cotunnite-type PbBr2 (Pnma) | hybrid DFT (HSE06) | calculated E_gap: 4.0 eV [experiment: band gap 4.1 eV (8 K, two-photon excitation spectroscopy)]
ordered Cd0.5Zn0.5S0.75Te0.25 (P3m1) | MS0 | calculated E_gap: 0.0 eV
Ag2 Al1 Y1 (Fm-3m) | DFT-PBEsol | density of states within about 0.2 eV of the Fermi energy: 0.363 states/eV per atom | Fermi-surface average of vF: 6.739 10⁵ m/s | orientationally averaged unscreened plasma frequency: 4.929 eV | ρ × λ (directional average): 14.71 10⁻¹⁶ Ω m²
ordered Mg0.5Zn0.5KF3 (Fm-3m) | hybrid DFT (HSE06) | cell volume per atom: 13 A^3/atom
Cd2ZnTe3 (P3m1), +0.5% biaxial strain in the (0001) plane | B3LYP | calculated lowest direct bandgap: 1.719 eV
Au1 Ga1 Mg2 Se4 (I-42m), at 8 GPa | hybrid DFT (HSE06) | cell volume per atom: 23 A^3/atom
Al2 Ga1 Zr1 (P4/mmm), in the unit cell of ZrZn2Ga | DFT-PBEsol | density of states within about 0.2 eV of the Fermi energy: 0.431 states/eV per atom | Fermi-surface average of vF: 7.335 10⁵ m/s | orientationally averaged unscreened plasma frequency: 6.929 eV | in-plane Drude plasma frequency: 6.751 eV | c-axis Drude plasma frequency: 7.274 eV | ρ × λ (directional average): 9.165 10⁻¹⁶ Ω m²
Cd2 S3 Sn1 (Immm) | PET-MAD-S 1.6 (machine-learned potential) | Debye temperature ΘD from the average sound velocity: 271.2 K
Ca1 O4 Ru1 (I41/a), (001) biaxial strain, ε = +0.5% | hybrid DFT (HSE06) | (001) out-of-plane strain: -0.412 %
Al1 Ge1 S2 (R-3m), in the unit cell of AlSnS2 | HISS (remark: doubtful: the average over energy may be far from the value at the Fermi level itself, and can even change the other way) | density of states within about 0.2 eV of the Fermi energy: 0.160 states/eV per atom
In1 Nb1 O4 (I-4m2) | optB86b-vdW | formation energy from the elements: -2.3 eV atom⁻¹
Co1 Ir1 Ru1 W1 (Pmmm) | DFT (r2SCAN) | formation energy from the elements: -0.1 eV atom⁻¹